DFT results

DFT-PBE predicts that Li2Sm2CS2 (space group R-3m, no. 166) has a mean atomic volume of 18.3 Å³ per atom.
r2SCAN+rVV10 gives CdInGaS4 (space group R3m, no. 160) a mean atomic volume of 23.0 Å³ per atom. Measurements on CdInGaS4 (P3m1) find a volume of 24.13 Å³/atom (diffraction).
HSE06 with spin-orbit coupling gives Li2PtS2 (space group C2/m, no. 12) an offset of the lowest direct bandgap above the fundamental bandgap (HSE06 hybrid functional with spin–orbit interaction) of 0.81 eV and a decrease in the HSE06 bandgap on including SOC of -0.04 eV.
DFT-r2SCAN predicts that Li7Rh (space group P21/m) has a ρ of 1.90 g/cc, a signed distance to the hull of all other phases (positive above) of 30 meV per atom, a cohesion energy of 2.08 eV/atom and an electronic DOS g(EF) of 0.34 per eV per atom.
DFT-r2SCAN gives Rh3Pt6B (space group P31m, no. 157) a mean atomic volume of 14.2 Å³ per atom.
PBEsol+DMFT at 600 K with a fixed double counting, paramagnetic predicts that ThCoCu4 (space group Cmmm, no. 65) (double counting: fixed, kelvin: 600) has a band gap of the paramagnetic state from DMFT of 0.0 eV, a m*/m_band (DMFT) of 1.2, a Sommerfeld coefficient γ per formula unit from DMFT of 11.1 mJ/(mol K²), a largest long-lived local moment along one axis in paramagnetic DMFT of 0.2 Bohr magnetons and a largest unscreened (instantaneous) local moment along one axis within DMFT of 1.47 Bohr magnetons.
DFT-r2SCAN gives beta-Li3VO4 a mean atomic volume of 10.5 Å³ per atom. When it is measured, the volume is 10.65 Å³/atom (diffraction).
DFT-r2SCAN gives alpha-ThSi2-type LaSi2 a mean atomic volume of 21.9 Å³ per atom.
DFT-r2SCAN gives Ru2CuAu (space group Pmm2, no. 25) a ρ of 13.58 g/cc, a signed distance to the hull of all other phases (positive above) of 346 meV per atom, a cohesion energy of 4.66 eV/atom and an electronic DOS g(EF) of 0.84 per eV per atom.
DFT-r2SCAN gives MnFeNiAs (space group Cmcm, no. 63) a ρ of 7.54 g/cc, a cohesion energy of 4.09 eV/atom and an electronic DOS g(EF) of 0.428 per eV per atom.
DFT-r2SCAN gives SrZn2As2 (space group I4/mmm) an E_form of -0.74 eV/atom.
DFT-r2SCAN predicts that BaLaNiRuO6 (space group F-43m, no. 216) has a maximum local moment m_max of 1.69 Bohr magnetons, a Js of 0.47 T and an energy advantage of parallel spin alignment over the best alternative arrangement of 14 meV per magnetic atom.
DFT-r2SCAN predicts that NaV2Se4 (space group Pnnm, no. 58) has a magnetization M of 0.00 μB per atom.
DFT-PBE predicts that U4Zn7Ge6 (space group Im-3m, no. 229) has a mean atomic volume of 18.6 Å³ per atom.
DFT-r2SCAN predicts that ZnAl2Se4 (space group Fd-3m) has a mean atomic volume of 21.2 Å³ per atom. In the lab, ZnAl2Se4 (I-4) shows a volume of 23.58 Å³/atom (diffraction).
DFT-r2SCAN predicts that SrMnAs2 (space group P4/nmm) has an E_form of -0.90 eV/atom.
DFT-r2SCAN predicts that Fe3Co (space group R-3m, no. 166) has a maximum local moment m_max of 2.95 Bohr magnetons, a Js of 2.49 T, a magnitude of the spin polarization at the Fermi level of 30 % and an energy advantage of parallel spin alignment over the best alternative arrangement of 157 meV per magnetic atom. In the lab, Fe3Co (phase not stated) shows a saturation magnetisation of 2.504 T (298 K).
r2SCAN+U gives Ba2UTiO6 (space group Immm, no. 71) a ρ of 7.28 g/cc and a signed distance to the hull of all other phases (positive above) of 2 meV per atom.
DFT-r2SCAN predicts that RbEuCl3 (space group Pnma, no. 62) has a theoretical E_gap of 1.33 eV.
HSE06 in a strained film (on r2SCAN's cells) gives Tl3AlF6 (space group I4/mmm, no. 139) a ΔEg (HSE06) at 1% in-plane tensile strain of 68 meV.
DFT-r2SCAN predicts that Li2AlF5 (space group P-3, no. 147) has a ρ of 3.03 g/cc, a signed distance to the hull of all other phases (positive above) of 39 meV per atom and a cohesion energy of 4.90 eV/atom.
r2SCAN+rVV10 predicts that CsCo3Te3 (space group P6_3/m, no. 176) has a mean atomic volume of 26.5 Å³ per atom.
rev-vdW-DF2 gives KSnSb (space group P6_3mc, no. 186) a mean atomic volume of 36.5 Å³ per atom. Experimentally, KSnSb (P63mc) has a volume of 35.89 Å³/atom (diffraction).
r2SCAN+rVV10 gives HgIBr (space group Cmc21) a mean atomic volume of 35.5 Å³ per atom.
r2SCAN+U predicts that Ba3Co3O8 (space group P2_1/m, no. 11) has a mean atomic volume of 14.0 Å³ per atom.
DFT-r2SCAN gives Na2BaW2O8 (space group R-3) a ρ of 5.71 g/cc, a signed distance to the hull of all other phases (positive above) of 56 meV per atom and a cohesion energy of 5.83 eV/atom.
DFT-r2SCAN predicts that MnOs (space group Pnma) has a magnetization M of 0.00 μB per atom.
DFT-r2SCAN gives orthorhombic YbAlO3 a magnetization M of 0.20 μB per atom. Experiment gives YbAlO3 (Pnma) a saturation moment per atom of 0.76 μB (2 K, angle-dependent magnetisation at 5 T).
DFT-HSE06 gives Lu3Zn2P3S2 (space group R-3m, no. 166) a theoretical E_gap of 0.70 eV.
r2SCAN+rVV10 gives ordered Sr0.5Ca0.5 (space group P-3m1, no. 164) a magnetization M of 0.12 μB per atom.
DFT-r2SCAN predicts that NaMgAs (space group F-43m, no. 216) has a ρ of 2.96 g/cc and a cohesion energy of 2.59 eV/atom.
r2SCAN+U predicts that ScInF6 (space group R-3) has an E_form of -3.54 eV/atom.